First-principles data

DFT (PBEsol) predicts that GaIn2B5N8 (Pm) (remark: doubtful) has a hole effective mass (harmonic mean over directions) of 1.002 m₀.
Experimentally, S2 W1 (single layer, P63/mmc) has a hole mass of 0.39 m_e (monolayer, film, 300 K, parabolic fit of ARPES bands). optB88-vdW gives hexagonal S2 W1 (P6₃/mmc) a hole effective mass (harmonic mean over directions) of 0.691 m₀.
DFT-LDA predicts that a sheet of trigonal S1 Se1 Sn1 (P3m1) (2 layers) has a hole effective mass (harmonic mean over directions) of 0.405 m₀.
DFT (PBEsol) gives rhombohedral Bi1 Fe1 La1 O6 Sc1 (R3) (remark: not the ground state; doubtful) a hole effective mass (harmonic mean over directions) of 3.285 m₀ and an enthalpy of mixing ΔH_mix from the R3 end members ScBi₂FeO₆ and ScLa₂FeO₆ of 4.601 meV/atom.
WC predicts that rhombohedral As1 Hg1 K4 P1 (R3m) has a hole effective mass (harmonic mean over directions) of 2.038 m₀.
DFT (PBEsol) predicts that monoclinic Ag6 As1 P1 S8 (Pm) has a hole effective mass (harmonic mean over directions) of 0.823 m₀ and an enthalpy of mixing ΔH_mix from the Pmn21 end members Ag₃PS₄ and Ag₃AsS₄ of 1.183 meV/atom.
PBE+D3(BJ) gives a sheet of monoclinic Mo1 S2 Se2 W1 (Cm) (1 layer) a hole effective mass (harmonic mean over directions) of 0.547 m₀.
DFT (r2SCAN) gives tetragonal SrSnO₃ (remark: doubtful) a hole effective mass (harmonic mean over directions) of 1.797 m₀.
GLLB-SC predicts that MoO₃-II (P2₁/m) (remark: doubtful) has a hole effective mass (harmonic mean over directions) of 1.931 m₀.
DFT (PBE) gives InAlO3 (Cm) a hole effective mass (harmonic mean over directions) of 3.017 m₀.
PBEsol+D3 predicts that trigonal Cd1 Mg1 Te3 Zn1 (P3m1) has a hole effective mass (harmonic mean over directions) of 0.215 m₀.
DFT (PBEsol) predicts that tetragonal Cd1 Hg1 Se4 Zn2 (P4̄2m) has a hole effective mass (harmonic mean over directions) of 0.114 m₀, an isotropic shear modulus μ (Hill approximation) of 17.66 GPa, a VRH Young's modulus of 48.64 GPa, a highest Γ-point phonon frequency of the simulation cell of 232.5 cm⁻¹, a polycrystalline Poisson's ratio ν (Hill average) of 0.377 and a longitudinal wave speed cL in a polycrystal of 3.780 km/s.
DFT (PBEsol) predicts that rhombohedral Ga1 In1 O6 Sc2 (R3) (remark: doubtful) has a hole effective mass (harmonic mean over directions) of 2.224 m₀.
PBE+U gives tetragonal Ba1 Cu2 O2 (I4₁/amd) a hole effective mass (harmonic mean over directions) of 0.998 m₀.
DFT (PBEsol) gives monoclinic Ga1 O3 Sc1 (C2/m) (remark: doubtful) a hole effective mass (harmonic mean over directions) of 1.354 m₀.
mBJ predicts that MgCdZn6O8 (Cm) has a hole effective mass (harmonic mean over directions) of 1.175 m₀.
RPBE+D3 gives BiSbSe2Te (R3m) a hole effective mass (harmonic mean over directions) of 0.261 m₀.
DFT (r2SCAN) gives Sn2Ge2TeSe3 (Cm) a hole effective mass (harmonic mean over directions) of 0.236 m₀.
DFT-LDA predicts that monoclinic Ge8 S4 Se1 Te3 (Cm) has a hole effective mass (harmonic mean over directions) of 0.751 m₀.
DFT (PBEsol) predicts that tetragonal Hf1 O12 Pb4 Ti2 Zr1 (I4mm) has a hole effective mass (harmonic mean over directions) of 0.515 m₀ and an enthalpy of mixing ΔH_mix from the P4mm end members Pb₂ZrTiO₆ and Pb₂HfTiO₆ of 0.255 meV/atom.
DFT (r2SCAN) gives tetragonal Cd1 Mg1 S2 (P4/mmm) a hole effective mass (harmonic mean over directions) of 0.403 m₀, a highest Γ-point phonon frequency of the simulation cell of 282.8 cm⁻¹ and an enthalpy of mixing ΔH_mix from the Fm3̄m end members CdS and MgS of 31.95 meV/atom.
r²SCAN+D3(BJ) gives a sheet of alpha-ZrNI (2 layers) a hole effective mass (harmonic mean over directions) of 0.317 m₀.
RPBE gives triclinic Hg2 Mg3 Se6 Zn1 (P1) (remark: doubtful) a hole effective mass (harmonic mean over directions) of 0.311 m₀.
DFT (PBE) predicts that monoclinic C5 Pb2 Si3 (C2) has a hole effective mass (harmonic mean over directions) of 0.534 m₀, an isotropic shear modulus μ (Hill approximation) of 119.9 GPa and a VRH Young's modulus of 286.2 GPa.